Calculated properties

Task: estimate the PET-MAD-S 1.6 (machine-learned potential) result for tetragonal Ag5BrF4 [I4/m] (remark: without LO-TO splitting).
Answer: top optical phonon 280 cm-1

Task: estimate the PET-OMat-S (machine-learned potential) result for tetragonal Au3BiSe4 [I-42m] (remark: without LO-TO splitting).
Answer: top optical phonon 161 cm-1

Task: estimate the PET-OMat-S (machine-learned potential) result for LaZnNb2O7Cl [P4/mmm] (remark: without LO-TO splitting).
Answer: top optical phonon 952 cm-1

Q: What does PET-MAD-S 1.6 (machine-learned potential) give for orthorhombic Cu2PbS4Zn [Ama2] (remark: without LO-TO splitting)?
A: The top optical phonon is 312 cm-1.

Q: What does DFT-HSE06 give for Nb3W2 [I4/mmm] (remark: without LO-TO splitting)?
A: The top optical phonon is 253 cm-1.

Task: estimate the PET-OMat-S (machine-learned potential) result for rhombohedral Ba4In3Mg [R-3m] (remark: without LO-TO splitting).
Answer: top optical phonon 134 cm-1

Task: estimate the DFT-PBEsol result for tetragonal AuEuFTe [P4/nmm] (remark: without LO-TO splitting).
Answer: top optical phonon 242 cm-1

Task: estimate the PET-OMat-S (machine-learned potential) result for orthorhombic Ag2AuCu5 [Amm2] (remark: without LO-TO splitting).
Answer: top optical phonon 206 cm-1

Q: What does PET-MAD-S 1.6 (machine-learned potential) give for Ir7Ga [Fm-3m] (remark: without LO-TO splitting)?
A: The top optical phonon is 222 cm-1.

Task: estimate the DFT-PBEsol result for tetragonal Cu4Ni3Rh [I4/mmm] (remark: without LO-TO splitting).
Answer: top optical phonon 283 cm-1

Q: What does MACE-MPA-0 (machine-learned potential) give for tetragonal GeO8Zr3 [P-4m2] (remark: without LO-TO splitting)?
A: The top optical phonon is 647 cm-1.

Task: estimate the vdW-DF2 result for HgPbSTe [R3m] (remark: without LO-TO splitting).
Answer: top optical phonon 138 cm-1

Task: estimate the DFT-HSE06 result for Lu2SbO2 [I4/mmm] (remark: without LO-TO splitting).
Answer: top optical phonon 577 cm-1

Q: What does DFT-PBEsol give for rock-salt AsIn (remark: without LO-TO splitting)?
A: The top optical phonon is 124 cm-1.
As measured, AsIn (F-43m) has a highest zone-centre phonon of 214.8 cm⁻¹.

Task: estimate the MACE-MPA-0 (machine-learned potential) result for tetragonal CrTa7 [I4/mmm] (remark: without LO-TO splitting).
Answer: top optical phonon 181 cm-1

Task: estimate the PET-MAD-S 1.6 (machine-learned potential) result for tetragonal BaFLuTe2 [P4/mmm] (remark: without LO-TO splitting).
Answer: top optical phonon 346 cm-1